First-principles data

Compound, Method, Energy of formation [eV/atom], lab value
beta-Nb2N, DFT (r2SCAN), -1.06, "formation enthalpy -255.6 kJ/mol (298.15 K, combustion bomb calorimetry)"